Formula, Symmetry, Case, Functional, Remark, Result, lab value
Ti2V2Si3Pd, No. 6, -, GGA-PBE, -, mean atomic volume 14.8 Å3/atom, -
ZnSO4 (anhydrous zinc sulfate), No. 216, -, r2SCAN meta-GGA, -, E_form -1.48 eV/atom, "ZnSO4 (Pnma): formation enthalpy = -983 kJ/mol (powder, standard thermochemical table)"
SiC (carborundum), No. 194, at the lattice parameters of GeC, DFT-LDA, -, theoretical VBM–CBM gap 0.39 eV, unstrained SiC (6H): band gap = 3.03 eV (indirect; same value listed for 0 K and room temperature)
FeZnB8, C2/m, -, GGA-PBEsol, -, mean atomic volume 7.9 Å3/atom, -
Li2ScTaS4, No. 10, -, GGA-PBEsol, doubtful: it includes the strain energy of another functional's geometry, E_form -1.57 eV/atom, -
hexagonal cadmium(II) selenide, -, [0001] axis strained uniaxially by -1%, GGA-PBE, -, mean atomic volume 29.7 Å3/atom, unstrained CdSe (P63mc): volume = 28.05 Å³/atom (diffraction)
IrIn6Sn2O8, No. 225, -, GGA-PBE, -, E_form -1.21 eV/atom, -
GeSi7, R3, +0.8% biaxial strain in the (0001) plane, GGA-PBEsol, -, mean atomic volume 18.5 Å3/atom, -
IrNiO4, No. 65, -, r2SCAN meta-GGA, -, net magnetization 0.24 μB per atom, -
ordered Pt3Ge0.5Si0.5, No. 123, under 1.5 GPa, vdW-DF-cx, -, mean density of states in a window of roughly ±0.2 eV centred on EF 0.361 states/eV per atom, -
PtCoGe, No. 216, -, GGA-PBEsol, -, mean atomic volume 14.6 Å3/atom, -
Sr2RuNbO6, No. 87, "uniaxial [110] strain of -3%, laterally clamped", GGA-PBE, -, theoretical VBM–CBM gap 0.00 eV, -
MgGeN2 (magnesium germanium nitride), No. 156, +0.5% biaxial strain parallel to (0001), GGA-PBE, -, a-axis length 3.260 Å; c-axis lattice parameter 5.396 Å; theoretical density 4.177 g/cm³; avg. NN distance rNN 1.897 Å; min. N–1NN distance 1.776 Å; maximum distance from N to its first-shell neighbors 2.170 Å, "unstrained MgGeN2 (Pna21): density = 4.41 g/cm³ (X-ray density, X-ray powder diffraction)"
Ta6GaSn, No. 187, -, GGA-PBEsol, -, theoretical VBM–CBM gap 0.00 eV, -
SiMoN2F4, No. 38, -, PET-MAD-S 1.6+D3(BJ) (machine-learned potential), -, mean atomic volume 14.2 Å3/atom, -
ordered TiW0.5Mo0.5C2, No. 12, +2% biaxial strain parallel to (001), GGA-PBE, -, mean density of states in a window of roughly ±0.2 eV centred on EF 0.341 states/eV per atom; E_strain 16.07 meV atom⁻¹; mean in-plane stress σ∥ (positive = tensile) 12.23 GPa, -
MoSSe, -, 2D sheet, DFT-LDA, doubtful, electron affinity (EA) 4.21 eV, -
NbMo3C2N2, No. 156, -, GGA-PBE, -, mean atomic volume 10.5 Å3/atom, -
Ba3Cd2Bi3, No. 115, -, PET-OMAD-S (machine-learned potential), -, E_form -0.49 eV/atom, -
Tl4O3, -, "sheet, +1% biaxial strain in its plane", vdW-DF-cx, -, E_vac − E_VBM 4.54 eV, -
ZrTaSi2, No. 47, under 4 GPa, GGA-PBE, -, mean density of states in a window of roughly ±0.2 eV centred on EF 0.527 states/eV per atom, -
hexagonal titanium diboride, -, -1% biaxial strain parallel to (11-20), SevenNet-0 (machine-learned potential), -, frequency of the lowest Γ-point optical mode (negative values denote imaginary frequencies) 356.2 1/cm, -
EuAg2Sn3Sb, No. 62, -, PBE+U, -, highest spin moment of any atom 6.750 μ_B, -
Ga6BSi2, P-62m, -, GGA-PBE, -, theoretical density 5.425 g/cm³; avg. NN distance rNN 2.594 Å; a-axis length 6.986 Å; c-axis lattice parameter 3.514 Å; first-shell ⟨d⟩ at the Ga site 2.839 Å, -
1T-niobium(IV) telluride, No. 164, -, PBE+D3(BJ), -, mean atomic volume 25.1 Å3/atom, NbTe2 (C2/m): volume = 26.20 Å³/atom (diffraction)
HfZrS4, P-3m1, -4.5% uniaxial strain along [1-100], LDA (VWN), doubtful: the gap is so narrow that the bands may be inverted, hole effective mass (harmonic mean over directions) 0.318 m_0, -
SnHfO4, Cmmm, on the lattice of SnGeO4, DFT-LDA, -, theoretical Eg^dir 2.960 eV, -
K4BePAs, R3m, +1.12% shear strain between [1-100] and [0001], RPBE+D3, doubtful, hole effective mass (harmonic mean over directions) 2.850 m_0, -
ordered Cd0.5Zn0.5Se0.5Te0.5, No. 160, [1-100] axis strained uniaxially by +1%, PET-MAD-S 1.6 (machine-learned potential), -, E_strain 0.419 meV atom⁻¹; uniaxial tensile stress (negative in compression) 0.504 GPa, -
ordered Cd0.5Zn0.5S0.75Se0.25, No. 156, "uniaxial [1-100] strain of +3.6%, laterally clamped", Stillinger-Weber (force field), -, E_strain 11.16 meV atom⁻¹; uniaxial tensile stress (negative in compression) 4.346 GPa, -
AgTaS3, No. 161, -, GGA-PBEsol, -, frequency of the lowest Γ-point optical mode (negative values denote imaginary frequencies) 51.66 1/cm, -
ordered AlP0.25As0.75, No. 215, [001] axis strained uniaxially by -2%, GFN1-xTB (tight binding), -, mean atomic volume 21.4 Å3/atom, -